## SnCs₄S₄ (P4̄3m), +1.5% uniaxial strain along [110]
PBE results
volume: 40.4 Å^3/atom

## MoTa₂N₃ (P3)
PBEsol results
volume: 11.0 Å^3/atom

## Cu₅Pd (C2/m), +1.6% biaxial strain in the (010) plane
PET-OMAD-S (machine-learned potential) results
volume: 12.2 Å^3/atom

## Cr₃SiO₈ (Pmmm), +2.4% uniaxial strain along [001]
PET-OMat-S (machine-learned potential) results
volume: 9.7 Å^3/atom

## Pb₂TiC₃ (P3m1)
MACE-MPA-0 (machine-learned potential) results
volume: 16.0 Å^3/atom

## In₄AgAuGd (Pnma)
PBE+U results
volume: 23.7 Å^3/atom

## B2 AlRu (Pm3̄m)
r2SCAN results
volume: 13.3 Å^3/atom
measured: volume 13.39 Å³/atom (diffraction)

## TaLuLa₂O₇ (Cmmm)
SevenNet-0+D3(BJ) (machine-learned potential) results
volume: 14.4 Å^3/atom

## NiCo₂Ti₃Si₃ (Amm2)
SevenNet-l3i5 (machine-learned potential) results
volume: 13.1 Å^3/atom

## Ga₂InN₃ (I4̄m2)
PBEsol results
volume: 12.6 Å^3/atom

## ordered In₀.₂₅Al₀.₇₅P (R3m)
PBE results
volume: 22.2 Å^3/atom

## Cu₂CsBr₃ (Cmcm)
MACE-MPA-0 (machine-learned potential) results
volume: 32.0 Å^3/atom
measured: volume 29.52 Å³/atom (diffraction)